Formula; Symmetry; System; Theory; Remark; Result; lab value
K4Ag2SbBi; Amm2; -; DFT-r2SCAN; -; "calculated width of the largest electronic gap close to EF 1.404 eV; calculated E_LUMO − E_HOMO 1.404 eV"; -
AgMnInTe3; P1; neutral interstitial Te, calculated in a cell of 36 atoms; DFT (LDA); -; "calculated width of the largest electronic gap close to EF 0.254 eV; calculated E_LUMO − E_HOMO 0.254 eV"; -
wolframite-type MgMoO4; P2/c; As-on-Mo substitution, 1 in every 4 substituted; DFT (LDA); -; "calculated width of the largest electronic gap close to EF 2.098 eV; calculated E_LUMO − E_HOMO 0.099 eV"; MgMoO4 (C2/m): optical gap 4.97 eV (the energy at which the edge's Urbach tails converge, from 100 to 500 K, by optical absorption, on a single crystal)
TiSiO4; P-42_1m; neutral Ti-on-Si antisite defect, calculated in a cell of 48 atoms; r2SCAN0; -; "calculated width of the largest electronic gap close to EF 4.385 eV; calculated E_LUMO − E_HOMO 4.385 eV"; -
ordered PbSe0.75Te0.25; P4/mmm; P-on-Te substitution, 1 in every 4 substituted; DFT-r2SCAN; -; "calculated width of the largest electronic gap close to EF 0.303 eV; calculated E_LUMO − E_HOMO 0.000 eV"; -
Na2SnF6; P4_2/mnm; -; MGGAC; -; "calculated width of the largest electronic gap close to EF 6.611 eV; calculated E_LUMO − E_HOMO 6.611 eV"; -
ScAs3S6; P2_1/m; Si-on-As substitution (site 3 of 3), 1 in every 12 substituted; B1WC; doubtful; calculated width of the largest electronic gap close to EF 0.698 eV; -
Cs6Na3Ir3O2Cl16; P1; close dopant pair; optPBE-vdW; doubtful; calculated width of the largest electronic gap close to EF 0.623 eV; -
Mg2Cd3HgTe6; P-4m2; Bi-on-Mg substitution, 1 in every 8 substituted; DFT-PBEsol; -; "calculated width of the largest electronic gap close to EF 0.617 eV; calculated E_LUMO − E_HOMO 0.000 eV"; -
YAgSSe; Cmm2; -; mBJ; -; "calculated width of the largest electronic gap close to EF 1.546 eV; calculated E_LUMO − E_HOMO 1.546 eV"; -
NiO; R-3m; -; DFT-HSE06; -; "calculated width of the largest electronic gap close to EF 4.513 eV; calculated E_LUMO − E_HOMO 4.513 eV; maximum spin magnetic moment on a single atom 1.700 Bohr magnetons"; band gap 4.0 eV (powder, O K-edge x-ray emission and absorption), ordered moment 2 μB (rhombohedral, for Ni, neutron diffraction)
Al6P5As; C222; Ge-on-Al substitution (next to 4 P), 8.33% Ge doping; MS1; -; "calculated width of the largest electronic gap close to EF 1.700 eV; calculated E_LUMO − E_HOMO 0.000 eV"; -
InCdGaF6; P312; Cl-on-F substitution, 1 in every 18 substituted; DFT-HSE06; -; "calculated width of the largest electronic gap close to EF 3.966 eV; calculated E_LUMO − E_HOMO 3.966 eV"; -
P2WO8; -; N-on-P substitution in a sheet, 1 in every 6 substituted; DFT-r2SCAN; -; "calculated width of the largest electronic gap close to EF 1.984 eV; calculated E_LUMO − E_HOMO 1.984 eV"; -
ordered AgBr0.75I0.25; I-42m; neutral Br vacancy (site 2 of 2), calculated in a cell of 32 atoms; r2SCANh; -; "calculated width of the largest electronic gap close to EF 2.144 eV; calculated E_LUMO − E_HOMO 0.455 eV; maximum spin magnetic moment on a single atom 0.074 Bohr magnetons"; undoped AgBr0.75I0.25 (alloy, Fm-3m): band gap 2.45 eV (4.2 K, analysis of the indirect optical absorption edge)
monoclinic Na3FeF6; -; Mn-on-Fe substitution, 1 in every 4 substituted; HSE12s; doubtful; calculated width of the largest electronic gap close to EF 4.873 eV; -
Cu2ZnSnS4; I-42m; -; CAM-B3LYP; -; "calculated width of the largest electronic gap close to EF 3.839 eV; calculated E_LUMO − E_HOMO 3.839 eV"; -
ilmenite-type ZnSnO3; R-3; -; optB88-vdW; -; "calculated width of the largest electronic gap close to EF 1.709 eV; calculated E_LUMO − E_HOMO 1.709 eV"; optical gap 3.7 eV (at an unstated temperature, by optical absorption)
Ca3Mg2Cu2As4; P-3m1; Ag-on-Cu substitution, 1 in every 6 substituted; DFT-PBEsol; -; "calculated width of the largest electronic gap close to EF 0.211 eV; calculated E_LUMO − E_HOMO 0.211 eV"; -
BiSF; -; O-on-S substitution in a sheet, 14.3% O doping; HSEsol; -; "calculated width of the largest electronic gap close to EF 2.648 eV; calculated E_LUMO − E_HOMO 2.648 eV"; -
KAs2; C2/m; -; rSCAN; -; "calculated width of the largest electronic gap close to EF 0.677 eV; calculated E_LUMO − E_HOMO 0.677 eV"; -
Ag2HgSiS4; Pmn21; -; r2SCAN+rVV10+SOC; -; "calculated width of the largest electronic gap close to EF 0.898 eV; calculated E_LUMO − E_HOMO 0.898 eV"; -
TaPO5; P4/nmm; -; evGW0@PBEsol; -; "calculated width of the largest electronic gap close to EF 6.309 eV; calculated E_LUMO − E_HOMO 6.309 eV"; -
B2NP; R3m; neutral B-on-P antisite defect (site 2 of 2), calculated in a cell of 32 atoms; DFT (LDA); -; "calculated width of the largest electronic gap close to EF 0.268 eV; calculated E_LUMO − E_HOMO 0.000 eV"; -
stannite Cu2HgSnTe4; -; Mn-on-Cu substitution, 1 in every 8 substituted; DFT-HSE06; doubtful: the moment doesn't fit the electron count, so bands are partly filled on this k-mesh; "calculated width of the largest electronic gap close to EF 0.278 eV; calculated E_LUMO − E_HOMO 0.000 eV; M_tot per cell 5 Bohr magnetons; maximum spin magnetic moment on a single atom 4.456 Bohr magnetons"; -
Ga2Ti2O7; P2_1/c; -; DFT-HSE06; -; "calculated width of the largest electronic gap close to EF 4.997 eV; calculated E_LUMO − E_HOMO 4.997 eV"; -
bromellite (BeO); -; Ru-on-Be substitution, 12.5% Ru doping; DFT-HSE06; doubtful; calculated width of the largest electronic gap close to EF 3.487 eV; undoped BeO (P63mc): band gap 10.6 eV
Li2AgMnCl6; P1; Se substituting for Cl (site 5 of 6), 5.56% Se; DFT-r2SCAN; doubtful; "calculated width of the largest electronic gap close to EF 1.117 eV; calculated E_LUMO − E_HOMO 0.088 eV"; -
BaH5O3Br; P4/nmm; -; r2SCAN+D3(BJ)-ATM; -; "calculated width of the largest electronic gap close to EF 5.512 eV; calculated E_LUMO − E_HOMO 5.512 eV"; -
K5F4Cl; R-3m; -; DFT-HSE06; -; "calculated width of the largest electronic gap close to EF 6.022 eV; calculated E_LUMO − E_HOMO 6.022 eV"; -
Al4CO4; Cmc2_1; -; GW (G₀W₀@HSE06); -; "calculated width of the largest electronic gap close to EF 6.340 eV; calculated E_LUMO − E_HOMO 6.340 eV"; -
Bi2Se2Te; -; S-on-Se substitution (3-fold site) in a sheet, 12.5% S doping; sX-LDA; -; "calculated width of the largest electronic gap close to EF 1.201 eV; calculated E_LUMO − E_HOMO 1.201 eV"; -